Calculated properties

compound	symmetry	case	functional	result	expt.
NiCo3SiGe	P3m1	-	PBEsol	formation energy -0.34 eV per atom	-
Nb5P6	P63/mcm	-	PBEsol	electronic DOS in a window of about ±0.4 eV centered on the Fermi energy 0.452 states/eV per atom	-
4H-SiC	-	+1% axial strain in the [0001] direction	HSE06@PBE	calculated energy band gap 3.09 eV	unstrained SiC (4H, P63mc): band gap = 3.23 eV (300 K)
tetradymite-type Sb2SeTe2	R-3m	-	PBE+D3(BJ)	unit-cell edge length a 4.190 Å; unit cell dimension c 29.34 Å; ρ_calc 6.451 g cm⁻³; average nearest-neighbor distance 2.986 Å; minimum first-shell coordination distance d_min of Te 2.984 Å; maximum distance from Te to its first-shell neighbors 2.984 Å	a = 4.188, c = 29.937 Å (302 K, diffraction)
A15 PtNb3	-	+2% axial strain in the [110] direction	PBE	electronic DOS in a window of about ±0.2 eV centered on the Fermi energy 1.214 states/eV per atom	-
LuYLa2O6	Pm	biaxially strained by -0.8% in the (100) plane	PBE	maximum distance from Lu to its first-shell neighbors 2.673 Å; strain along the (100) plane normal 0.877 %	-
PbInS	R-3m	at a pressure of 1 GPa	LDA	electronic DOS in a window of about ±0.2 eV centered on the Fermi energy 0.514 states/eV per atom	-
Nb2CP	P63/mmc	-	LAK	calculated energy band gap 0.00 eV	-
Ge4S5TeSe2	Cm	-	PBEsol	ρ_calc 4.889 g cm⁻³; average nearest-neighbor distance 2.468 Å; unit-cell edge length a 11.99 Å; lattice parameter b 7.292 Å; unit cell dimension c 6.842 Å; conventional unit cell angle β 123.2 degrees	-
Ga3InSe3S	P3m1	biaxially strained by -1% in the (0001) plane	vdW-DF-cx	conduction-band effective mass 0.12 mₑ	-
Mg2CdAs2	P-3m1	-	PBE	cell volume per atom 22.6 Å³ per atom	-
BeCdO2	P3m1	-	PBE	formation energy -1.53 eV per atom	-